Computed values

| Formula | Symmetry | experiment | Method | Calculated E_gap [eV] |
|---|---|---|---|---|
| cubic LaRhTe | No. 216 | - | HSE | 1.2 |
| orthorhombic KAg₂Cl₃ | No. 71 | - | r²SCAN+rVV10 | 1.7 |
| ZrGeO4 | I41/a | - | HSE | 5.8 |
| monoclinic AsSe₂ | No. 4 | - | HSE | 1.4 |
| hexagonal ScGaO₃ | No. 194 | - | HSE | 4.7 |
| tetragonal LiCuIn₂Se₄ | No. 82 | LiCuIn2Se4 (alloy, I-42d): band gap 1.5 eV | HSE | 1.5 |
| lithium tungstate-IV | No. 15 | Li2WO4 (R-3): optical gap 4.1 eV (direct-transition Tauc fit, Kubelka-Munk Tauc plot) | HSE | 5.2 |
| cubic Ba₂MnTeO₆ | No. 225 | - | HSE | 2.5 |
| NaYPd6O8 | Pm-3 | - | HSE | 0.5 |
| Zn4O3S | Pmn21 | - | GW (G0W0 from HSE06) | 3.4 |
| monoclinic BeSiAsP | No. 9 | - | r²SCAN+rVV10 | 1.3 |
| orthorhombic Ba₂NiZn | No. 38 | - | r²SCAN | 0.0 |
| La2SnSe5 | Pbam | La2SnSe5 (phase not stated): optical gap 1.65 eV | HSEsol | 0.0 |
| chalcopyrite MgSnP₂ | - | - | HSE | 2.1 |
| monoclinic TeCl | No. 12 | - | HSE | 1.5 |
| orthorhombic Y₃CS₂ | No. 71 | - | r²SCAN | 0.0 |
| tetragonal MgAl₂SnN₄ | No. 121 | - | DD-r²SCANH with spin-orbit coupling | 4.1 |
| rhombohedral indium oxide | - | optical gap 3.7 eV (corundum (α)) | HSE | 2.7 |
| tetragonal Rb₂AsCl₅ | No. 107 | - | HSE | 4.1 |
| cubic ordered Hg₀.₁₂₅Cd₀.₈₇₅Te | No. 216 | - | G0W0 with spin-orbit coupling | 1.2 |
| TlSe-type TlInS2 | I4/mcm | TlInS2 (C2/c): band gap 2.2 eV (indirect) | HSE | 1.4 |
| YAgHg2F8 | I-4m2 | - | HSE | 2.4 |
| TaNbO4 | I41 | - | HSE | 1.2 |
| rhombohedral CdAlSbS | No. 160 | - | HSE | 1.1 |
| rhombohedral barium arsenate | No. 166 | - | HSE | 6.4 |
| orthorhombic AgSbS | No. 62 | - | HSE | 0.8 |
| rhombohedral K₂Pb₃MnO₈ | No. 160 | - | HSE | 1.3 |
| Cs2TlF6 | Fm-3m | - | r²SCAN | 0.0 |
| tetragonal ZrAsS | No. 129 | - | HSE06+D3 | 0.0 |
| hexagonal dicobalt phosphide | No. 174 | - | r²SCAN | 0.0 |
| monoclinic CsAsCl₄ | No. 4 | - | HSE | 3.8 |
| BaCrN2 | I-42d | - | r²SCAN | 0.0 |